Computed values

Compound & Symmetry & Case & Functional & Result & measured \\
\hline
C2N2Te3 & Pnma & +1.2% biaxial strain in the (100) plane & r2SCAN+D3(BJ) & unit-cell edge length a 10.12 Å; unit cell dimension b 14.83 Å; c-axis length 4.839 Å; volumetric mass density 3.978 g/cm³; average nearest-neighbour interatomic distance 1.643 Å; minimum distance from Te to its nearest neighbors 2.059 Å & - \\
Ag$_2$SiSnTe$_4$ & P1 & - & r2SCANh & calculated E$_g$ 0.5 eV & - \\
C$_{10}$H$_{15}$N$_3$S$_8$ & P1 & - & LDA & calculated min. direct gap 1.503 eV & - \\
Sn2Te2Se & Cmc21 & -2.25% uniaxial strain along [100] & PET-MAD-S 1.6 (machine-learned potential) & atomic volume 31 Å^3/atom & - \\
BCd$_2$F$_2$KO$_3$ & R32 & - & PBEsol & hole effective mass (harmonic mean over directions) 2.183 m₀ & - \\
InCoF6 & R-3 & - & r2SCAN & spin polarization P close to the Fermi level -100 %; maximum site-projected spin moment 3.244 Bohr magnetons & - \\
Cd$_2$PbS$_3$ & P-3m1 & - & r2SCAN & atomic volume 22 Å^3/atom & - \\
CoFe$_3$MnPd & P3m1 & - & MS-PBEl & magnetic moment 2.3 μB per atom & - \\
USb2 & P4/nmm & - & SevenNet-0 (machine-learned potential) & atomic volume 27 Å^3/atom & volume 26.59 Å³/atom (diffraction) \\
C$_4$F$_4$N$_4$SSe$_3$Sn$_4$ & Pm & (001) plane strained biaxially by -0.75% & r2SCAN+rVV10 & longest F bond length in the first coordination shell 2.543 Å; (001) out-of-plane strain 1.196 % & - \\
MoNb$_2$Se$_{16}$V$_4$W & Amm2 & - & r2SCAN+rVV10 & magnetic moment 0.2 μB per atom & - \\
Co$_3$Fe$_2$Mn$_3$ & Pmm2 & - & MEAM (force field) & atomic volume 12 Å^3/atom & - \\